DFT results

Task: estimate the BEEF-vdW result for delafossite CuFeO2 (R-3m).
Answer: atomic volume 11.9 Å³/atom
In experiments on it, the volume is 11.41 Å³/atom (diffraction).

Q: What does r2SCAN, at 300 K with vibrations give for hcp Y?
A: The atomic volume is 34.0 Å³/atom.
As measured, it has a volume of 33.18 Å³/atom (diffraction).

Task: estimate the B3LYP result for Ag₄O₇V₂ (Pbca) (remark: it relaxed far from the starting structure).
Answer: atomic volume 17.1 Å³/atom

Q: What does B3LYP give for Pd (Fm-3m)?
A: The atomic volume is 15.9 Å³/atom.
As measured, it has a volume of 14.71 Å³/atom (diffraction).

Q: What does vdW-DF-cx give for Ruddlesden-Popper O₄Sr₂Ti (I4/mmm)?
A: The atomic volume is 13.5 Å³/atom.
In experiments on it, the volume is 13.58 Å³/atom (diffraction).

Q: What does rev-vdW-DF2 give for Ni₃Si (Pm-3m)?
A: The atomic volume is 10.6 Å³/atom.

Q: What does r2SCAN+D4 give for ureyite (CrNaO₆Si₂)?
A: The atomic volume is 10.4 Å³/atom.
As measured, it has a volume of 10.47 Å³/atom (diffraction).

Task: estimate the BLYP result for α-IO₇Sb₅ (remark: it relaxed far from the starting structure).
Answer: atomic volume 25.1 Å³/atom
Measurements on it find a volume of 19.20 Å³/atom (diffraction).

Q: What does AM05 give for L12 Rh₃Zr?
A: The atomic volume is 14.8 Å³/atom.
Experiment gives it a volume of 15.06 Å³/atom (diffraction).

Q: What does PBE give for BaS₅Sn₂ (Pccn)?
A: The atomic volume is 26.7 Å³/atom.
Experiment gives it a volume of 25.21 Å³/atom (293 K, diffraction).

Q: What does r²SCAN give for CaCl2-type Br₂Ca (Pnnm)?
A: The atomic volume is 33.0 Å³/atom.
When it is measured, the volume is 32.74 Å³/atom (diffraction).

Q: What does PBE0 give for zinc-blende AlAs (F-43m)?
A: The atomic volume is 22.9 Å³/atom.
In experiments on it, the volume is 22.67 Å³/atom (diffraction).

Q: What does r2SCAN+D3 give for LiIO3 (P63)?
A: The atomic volume is 13.0 Å³/atom.
In experiments on LiIO3 (P63), the volume is 13.44 Å³/atom (diffraction).

Q: What does PBE give for Li2Pt3B (P4332)?
A: The atomic volume is 13.3 Å³/atom.
When Li2Pt3B (P4332) is measured, the volume is 12.84 Å³/atom (diffraction).

Q: What does PET-MAD (a learned potential that was trained on r2SCAN), at its own relaxed structure and not DFT's give for trigonal I₃Sb?
A: The atomic volume is 43.1 Å³/atom.
Experimentally, it has a volume of 42.20 Å³/atom (diffraction).

Q: What does LDA give for Fe2P-type GePt₂?
A: The atomic volume is 14.9 Å³/atom.

Task: estimate the r²SCAN result for cubanite (CuFe₂S₃) (Pnma).
Answer: atomic volume 18.4 Å³/atom
Experiment gives it a volume of 18.68 Å³/atom (diffraction).

Task: estimate the PBE0 result for iron pyrite (FeS₂).
Answer: atomic volume 13.3 Å³/atom
As measured, it has a volume of 13.24 Å³/atom (diffraction).

Task: estimate the HSEsol result for Be2(BO3)(OH) (Pbca).
Answer: atomic volume 8.1 Å³/atom
Experiment gives it a volume of 8.27 Å³/atom (diffraction).

Task: estimate the PET-OMat (a learned potential that was trained on PBE), at its own relaxed structure and not DFT's result for Si₂Y (P6/mmm).
Answer: atomic volume 19.1 Å³/atom
As measured, Si2Y (P6/mmm) has a volume of 17.71 Å³/atom (diffraction).

Q: What does r2SCAN+rVV10 give for Ir2S3 (Pbcn)?
A: The atomic volume is 15.7 Å³/atom.

Task: estimate the r²SCAN result for rock-salt EuTe.
Answer: atomic volume 34.7 Å³/atom
When EuTe (Fm-3m) is measured, the volume is 35.68 Å³/atom (diffraction).

Task: estimate the revPBE result for beta-BH₄K.
Answer: atomic volume 13.8 Å³/atom
As measured, BH4K (P42/nmc) has a volume of 12.01 Å³/atom (diffraction).

Task: estimate the r2SCAN+D3 result for Cu₂Se₄SnZn (I-42m).
Answer: atomic volume 22.7 Å³/atom
In experiments on it, the volume is 22.93 Å³/atom (diffraction).